Thermal expansion at 300 K: theory against experiment

zinc-blende CuI
- calculated, GGA-PBEsol: 13.28 10⁻⁶/K
- calculated, LDA: 11.51 10⁻⁶/K
- calculated, PET-OMAD-S (machine-learned potential): 13.03 10⁻⁶/K
- expt.: 19.2 10⁻⁶/K

Mg2SiO4 (Pnma)
- calculated, a learned potential, quasi-harmonic to first order, on a structure that the potential relaxed and DFT didn't: 8.9 10⁻⁶/K
- expt.: 11 10⁻⁶/K (forsterite, 273 to 1698 K)
- expt.: 10 10⁻⁶/K (forsterite, technical insulator ceramic)
- expt.: 8.87 10⁻⁶/K (298 K, powder XRD)

NbO (Pm-3m)
- calculated, a learned potential, quasi-harmonic to first order, on a structure that the potential relaxed and DFT didn't: 4.8 10⁻⁶/K
- expt.: 4.8 10⁻⁶/K (295 to 1123 K, quoted in a table)

orthorhombic IrSi
- calculated, GGA-PBEsol: 10.77 10⁻⁶/K
- expt.: 9.69 10⁻⁶/K (powder, 298 to 1373 K, high-temperature X-ray diffraction)